Simulation summary

At the r²SCAN level, cubic ZrO2 (space group Fm-3m) shows a TO phonon frequency at Γ of 243 cm⁻¹. As measured, it has a zone-centre TO phonon of 354 cm⁻¹ (fluorite). According to HSEsol, cubic europium difluoride has a polycrystalline shear modulus G of 34.5 GPa, an E (polycrystalline average) of 90.1 GPa, a Poisson coefficient ν in the isotropic approximation of 0.307, a C11 of 128 GPa, a C12 of 52.5 GPa and a C13 of 52.5 GPa. In the lab, it shows a shear modulus of 30.79 GPa (fluorite, single crystal, 300 K, Hill average of single-crystal constants, ultrasonic pulse), a Poisson's ratio of 0.294 (fluorite, 300 K, Hill average, ultrasonic pulse), a C11 of 121.6 GPa (fluorite, single crystal, 77 K, ultrasonic) and a C12 of 50.1 GPa (fluorite, single crystal, 77 K, ultrasonic). According to r²SCAN, orthorhombic InSmBa2Se5 (space group Cmc2_1) has a volume of 30.9 Å³ per atom. Experimentally, InSmBa2Se5 (Cmc21) has a volume of 29.67 Å³/atom (153 K, diffraction). According to optB86b-vdW, cubic titanium(IV) bromide (TiBr4) (space group Pa-3) has a calculated band gap of 2.61 eV. At the r²SCAN+rVV10, Reuss's bound at 300 K level, rock-salt potassium iodide shows a bulk modulus K of 12 GPa. When KI (Fm-3m) is measured, the bulk modulus is 11.7 GPa (rocksalt, 293 K). At the r²SCAN level, antifluorite dimagnesium germanide (space group Fm-3m) (on the r2SCAN+rVV10 structure) (remark: of the electrons alone, at long wavelengths) shows an optical refractive index of 3.60 and a n_max − n_min of 0.000. When it is measured, the refractive index is 3.9 (at 550 nm, approximate value). According to PBE+D3, AlB2-type tantalum diboride (space group P6/mmm) has a C33 of 468 GPa, a C44 of 231 GPa and a C66 of 245 GPa. At the optB86b-vdW level, tetragonal Mn2Sb (space group P4/nmm) shows a cell length a of 3.889 angstrom and a unit-cell edge length c of 6.353 angstrom. As measured, Mn2Sb (P4/nmm) has a = 4.08, c = 6.56 Å (Cu2Sb type).